Computed values

compound; symmetry; system; theory; remark; result; experimental value
orthorhombic Cd1 Hg1 Se1 Te1; Pmm2, No. 25; -; Stillinger-Weber (force field); -; "shear modulus (Hill average) 19.91 GPa; Young's modulus (Hill average) 52.31 GPa; Poisson's ratio (Hill average) 0.314; longitudinal speed of sound in a polycrystal 3.234 km/s; transverse speed of sound in a polycrystal 1.686 km/s; elastic Debye temperature 179.2 K"; -
tetragonal Li2 N1 P1 Pb1; P4/mmm, No. 123; keeping the Li₂PbNAs lattice; PET-OMAD-S (machine-learned potential); -; "shear modulus (Hill average) 27.46 GPa; Young's modulus (Hill average) 69.89 GPa; elastic constant C11 90.35 GPa; elastic constant C12 37.40 GPa; elastic constant C13 20.81 GPa; elastic constant C33 123.2 GPa"; -
NaCl-type SnS; -; keeping the SnSe lattice; SevenNet-l3i5 (machine-learned potential); -; "shear modulus (Hill average) 20.00 GPa; Young's modulus (Hill average) 50.33 GPa; elastic constant C11 72.61 GPa; elastic constant C12 15.83 GPa; elastic constant C44 15.76 GPa; Poisson's ratio (Hill average) 0.259"; unstrained SnS (Pnma): shear modulus = 23.11 GPa (polycrystal, 97% dense, ultrasonic speeds), Young's modulus = 39.6 GPa (ultrasonic pulse echo), Poisson's ratio = 0.251 (polycrystal, 97% dense, ultrasonic longitudinal and transverse speeds)
monoclinic Ge5 Si7; Cm, No. 8; -; GFN1-xTB (tight binding); -; "shear modulus (Hill average) 40.27 GPa; Young's modulus (Hill average) 103.2 GPa; Poisson's ratio (Hill average) 0.282; Vickers hardness (empirical estimate) 6.081 GPa; longitudinal speed of sound in a polycrystal 6.261 km/s; transverse speed of sound in a polycrystal 3.451 km/s"; -
trigonal Al1 Cu2 O4 Sc1; P-3m1, No. 164; -; r²SCAN; -; "shear modulus (Hill average) 60.39 GPa; Young's modulus (Hill average) 161.3 GPa; elastic constant C11 239.9 GPa; elastic constant C12 83.51 GPa; elastic constant C13 105.2 GPa"; -
hexagonal Ga1 P1; P6₃mc, No. 186; keeping the InP lattice; PBE; doubtful; "shear modulus (Hill average) 32.25 GPa; Young's modulus (Hill average) 61.56 GPa; elastic constant C11 63.51 GPa; elastic constant C12 -1.73 GPa; elastic constant C13 -5.70 GPa; elastic constant C33 68.52 GPa"; "unstrained Ga1 P1 (F-43m): shear modulus = 55.3 GPa (isotropic average of measured elastic constants); unstrained Ga1 P1 (zincblende, F-43m): Young's modulus = 142.9 GPa (isotropic polycrystal average)"
monoclinic Ge5 Hf1 N8; Pm, No. 6; -; PET-OMat-S (machine-learned potential); -; "shear modulus (Hill average) 41.07 GPa; Young's modulus (Hill average) 112.9 GPa"; -
NbPtSi2; P4/mmm; -; PET-OMat-S (machine-learned potential); -; "shear modulus (Hill average) 35.59 GPa; Young's modulus (Hill average) 100.2 GPa; highest zone-centre vibration of the computed cell 346.9 cm⁻¹; Poisson's ratio (Hill average) 0.408; longitudinal speed of sound in a polycrystal 4.871 km/s; transverse speed of sound in a polycrystal 1.922 km/s"; -
wurtzite CdTe; P6₃mc, No. 186; -; PET-OMat-S (machine-learned potential); -; "shear modulus (Hill average) 12.80 GPa; Young's modulus (Hill average) 33.91 GPa; elastic constant C11 50.97 GPa; elastic constant C12 26.74 GPa; elastic constant C13 19.30 GPa; elastic constant C33 57.92 GPa"; CdTe (F-43m): shear modulus = 14 GPa (polycrystal, 298 K), Young's modulus = 38 GPa (polycrystal, 298 K)
orthorhombic Hf3 O8 W1; Amm2, No. 38; -; PET-OMat-S (machine-learned potential); -; "shear modulus (Hill average) 101.5 GPa; Young's modulus (Hill average) 256.2 GPa; Poisson's ratio (Hill average) 0.263; longitudinal speed of sound in a polycrystal 5.441 km/s; transverse speed of sound in a polycrystal 3.087 km/s; elastic Debye temperature 459.3 K"; -
orthorhombic Mg1 O10 Zn1 Zr4; Amm2, No. 38; -; SevenNet-0 (machine-learned potential); -; "shear modulus (Hill average) 49.25 GPa; Young's modulus (Hill average) 132.4 GPa; Poisson's ratio (Hill average) 0.344; longitudinal speed of sound in a polycrystal 6.743 km/s; transverse speed of sound in a polycrystal 3.288 km/s; elastic Debye temperature 456.3 K"; -
cubic CaTiO₃; -; -; PET-OMat-S (machine-learned potential); -; "shear modulus (Hill average) 101.2 GPa; Young's modulus (Hill average) 254.0 GPa; elastic constant C11 325.8 GPa; elastic constant C12 96.90 GPa; elastic constant C44 93.16 GPa; Poisson's ratio (Hill average) 0.256"; "CaTiO3 (Pnma): shear modulus = 106 GPa (ultrasonic interferometry); CaTiO3 (perovskite, Pnma): Poisson's ratio = 0.25"
tetragonal Ba1 O6 Pb1 Sn2; P4/mmm, No. 123; -; MACE-MPA-0 (machine-learned potential); -; "shear modulus (Hill average) 79.00 GPa; Young's modulus (Hill average) 198.8 GPa; elastic constant C11 241.8 GPa; elastic constant C12 85.84 GPa; elastic constant C13 82.46 GPa; elastic constant C33 248.3 GPa"; -
rutile (TiO₂); -; -; MACE-MPA-0+D3(BJ) (machine-learned potential); -; "shear modulus (Hill average) 99.84 GPa; Young's modulus (Hill average) 258.2 GPa; energy relative to the P3121 structure -123.0 meV/atom; Poisson's ratio (Hill average) 0.293"; shear modulus = 112.4 GPa (rutile, ultrasonic), Young's modulus = 290 GPa (rutile), Poisson's ratio = 0.28 (296 K, purity 99.6%, sample density 4.01 g/cm3)
tetragonal Cd4 O4 P1 Y1; P4/mmm, No. 123; -; r²SCAN; -; "shear modulus (Hill average) 40.08 GPa; Young's modulus (Hill average) 106.1 GPa; elastic constant C11 173.1 GPa; elastic constant C12 99.56 GPa; elastic constant C13 53.38 GPa"; -
orthorhombic Mg1 O10 Sn4 Zn1; Amm2, No. 38; -; PBE; -; "shear modulus (Hill average) 54.56 GPa; Young's modulus (Hill average) 144.1 GPa; Poisson's ratio (Hill average) 0.320; longitudinal speed of sound in a polycrystal 6.100 km/s; transverse speed of sound in a polycrystal 3.135 km/s"; -